PBE run on Pb3C2Ge(11-20) slab (P3m1), slab thickness = 4.0 Å finished: surface energy = 0.5 J/m2
r2SCAN run on Tl3AsSeS2 (Cm) (remark: doubtful: the cell and its end members may not have kept one structure) finished: energy of mixing from Tl3AsS3 and Tl3AsSe3 in the R3m structure = 2.056 meV/atom
PBE run on Ti3Be (Immm) (remark: doubtful: the cell and its end members may not have kept one structure) finished: energy of mixing from Be and Ti in the P63/mmc structure = 24.52 meV/atom
r2SCAN run on ReO3-type AlF3, neutral missing Al atom (V_Al), 32-atom supercell finished: net spin moment of the cell = 3 μB, largest spin moment on one atom = 0.402 μB
PBEsol run on AlGaCu2O4 (C2/m), neutral H at an interstitial site (H_i), biaxial ε∥ = +2.4% on (10-10), 32 atoms/cell (remark: doubtful) finished: net spin moment of the cell = 0.125 μB, largest spin moment on one atom = 0.027 μB
LDA run on HfZrC2 (P4/mmm), (110) surface, 7.0 Å film finished: density of states within about 0.2 eV of the Fermi level = 0.207 states/eV per atom
revPBE+D3(BJ) run on β-Ga2O3(100) slab (C2/m), slab thickness = 11.9 Å finished: electron affinity = 4.6 eV [experimental value: electron affinity = 4 eV (single crystal, (100) face, photoemission spectroscopy)]
PET-MAD-S 1.6+D3(BJ) (machine-learned potential) run on Al3Ga2As4Sb (Cm), substitutional Si impurity at the Ga site (Si_Ga) (next to 1 As and 3 Sb), 1 in every 6 substituted finished: substitution energy = 0.7 eV
r2SCAN run on VHfO4(001) slab (P21), slab thickness = 14.9 Å finished: work function = 2.9 eV
GFN1-xTB (tight binding) run on CGe4Si7 (Cm), neutral missing Si atom (V_Si) (site 1 of 7), 36-atom supercell finished: density of states within about 0.4 eV of the Fermi level = 0.241 states/eV per atom
LDA run on SnMg2SiN4 (I-4), substitutional C impurity at the N site (C_N), 1 in every 16 substituted finished: net spin moment of the cell = 1 μB, largest spin moment on one atom = 0.635 μB
SevenNet-l3i5 (machine-learned potential) run on MgB2TiO6 (R-3), neutral Ti-on-Mg antisite, 40-atom cell, from the pure elements finished: formation energy = 0.7 eV
PBEsol run on W3GeSi5(001) slab (C2), slab thickness = 6.6 Å finished: surface energy = 2.3 J/m2
PET-OMat-S (machine-learned potential) run on SnPt3S2Se6, sheet finished: energy of mixing from Pt2SSe3 and Sn2SSe3 as such sheets = -5.696 meV/atom
LDA (VWN) run on TiTaRu2 (P4/mmm), (110) surface, 8.8 Å film finished: density of states within about 0.2 eV of the Fermi level = 0.733 states/eV per atom
rVV10 run on MoPtTe4 (P-6m2), Nb substituting for Mo, 1 in 4 finished: lattice constant a = 3.756 Å, lattice constant c = 13.29 Å, mean distance from the doped site to its 6 nearest neighbours = 2.833 Å, change in volume per atom = 0.360 %